crystal & symmetry & case & functional & remark & result & measured \\
\hline
PtV2P2Br2 & C2/m & - & DFT-PBE & - & lattice constant a 12.70 Å; lattice constant b 3.474 Å; lattice constant c 6.240 Å; density 6.465 g/cm³; mean distance to the nearest neighbour 2.412 Å; β of the conventional cell 104.5 ° & - \\
W2Mo2SeTe7 & Pm & - & DFT-r2SCAN & doubtful: it includes the strain energy of another functional's geometry & formation energy -0.2 eV per atom & - \\
CuAu-ordered InGaSb$_2$ & - & strained +1.8% in shear between [110] and [001] & DFT-PBEsol & - & mean distance to the nearest neighbour 2.701 Å; shortest distance from In to its first shell of neighbours 2.795 Å; longest distance from In to its first shell of neighbours 2.806 Å & - \\
ZnIn$_2$ & I4/mcm, tetragonal & - & DFT-PBE & - & lattice constant a 7.031 Å; lattice constant c 5.576 Å; density 7.109 g/cm³; mean distance to the nearest neighbour 2.928 Å; shortest distance from In to its first shell of neighbours 2.998 Å; longest distance from In to its first shell of neighbours 3.754 Å & - \\
NiCr$_3$O$_7$ & R$\bar{3}$, rhombohedral & - & PBE+U & - & volume 12 Å³ per atom & - \\
rutile-type ZrO2 & P42/mnm & - & MACE-MPA-0 (machine-learned potential) & - & volume 13 Å³ per atom & ZrO2 (P21/c): volume 11.70 Å³/atom (diffraction) \\
Pb$_3$Hf$_2$SnO$_9$ & P4mm, tetragonal & - & DFT-PBEsol & - & hole mass (harmonic mean over directions) 0.725 m_e & - \\
InGaO3 & R32 & +1% biaxial strain in the (0001) plane & DFT (LDA) & doubtful & hole mass (harmonic mean over directions) 2.251 m_e & - \\
HfZr$_3$Cr$_2$N$_6$ & P$\bar{3}$m1, trigonal & - & DFT-PBE & - & magnetic moment 0.4 μB per atom & - \\
wurtzite-derived ZnSiN$_2$ & - & ε$_{biax}$ = +1% in the (001) plane, all other strains zero & PBE0@PBE & - & computed band gap 5.4 eV & - \\
RuWO$_5$ & Amm2, orthorhombic & +1.5% equibiaxial strain in (100) & WC & doubtful: it includes the strain energy of another functional's geometry & energy relative to the unstrained cell 4.593 meV/atom & - \\
Ge5SiN8 & I-4 & -4.5% biaxial strain in the (100) plane, other dimensions held & DFT-PBE & - & computed band gap 3.1 eV & - \\
AgBiSeTe & R3m, rhombohedral & - & DFT-PBEsol & - & hole mass (harmonic mean over directions) 0.247 m_e & - \\
PtSi & F$\bar{4}$3m, cubic & - & revTPSS & - & formation energy -0.2 eV per atom & PtSi (Pnma): formation enthalpy -120 kJ/mol (298.15 K) \\
SrTaSbO6 & F-43m & - & LAK & - & electron effective mass 0.37 electron masses & - \\
matlockite-type SrFBr & P4/nmm & +1.8% shear strain between [001] and [110] & DFT-PBEsol & - & lowest optical phonon at the zone centre (negative if imaginary) 90.59 cm⁻¹; mean electronic relative permittivity 3.330; long-wavelength refractive index (mean over directions) 1.825 & unstrained SrFBr (P4/nmm): refractive index 1.711 (powder, at 589 nm, along c, grain immersion in white light) \\
LaAlO$_3$ & I4/mcm, tetragonal & - & DFT-PBEsol & - & hole mass (harmonic mean over directions) 1.363 m_e & - \\
Ba$_2$Hf$_2$O$_5$S & Pmmm, orthorhombic & at 12 GPa & DFT-PBE & - & lattice constant a 4.084 Å; lattice constant b 4.610 Å; lattice constant c 8.205 Å; density 7.994 g/cm³; mean distance to the nearest neighbour 2.237 Å; shortest distance from O to its first shell of neighbours 2.023 Å & - \\
Ti$_2$GeSi$_3$ & C2, monoclinic & - & DFT-PBEsol & - & density of states within about 0.2 eV of the Fermi level 0.365 states/eV per atom & - \\
AgScSe$_2$ & P4/mmm, tetragonal & - & PET-OMat-S (machine-learned potential) & - & elastic constant C44 11.40 GPa; Poisson's ratio (Hill average) 0.370; longitudinal speed of sound in a polycrystal 4.146 km/s; transverse speed of sound in a polycrystal 1.883 km/s; elastic Debye temperature 227.2 K & - \\
4H-SiC & P63mc & +1.5% biaxial strain in the (0001) plane & DFT-PBE & - & volume 11 Å³ per atom & unstrained SiC (R3m): volume 10.36 Å³/atom (diffraction) \\
NaPF$_6$ & Fm$\bar{3}$m, cubic & - & DFT-PBE & doubtful & hole mass (harmonic mean over directions) 6.864 m_e & - \\
Ga$_6$NP$_5$ & C222, orthorhombic & -1.2% equibiaxial strain in (001) & PET-OMat-S (machine-learned potential) & - & energy relative to the unstrained cell 2.558 meV/atom; mean in-plane stress, positive in tension -1.794 GPa & - \\
Bi$_2$In$_2$Co$_2$O$_9$ & Pbam, orthorhombic & - & PBE+U & - & formation energy -1.5 eV per atom & - \\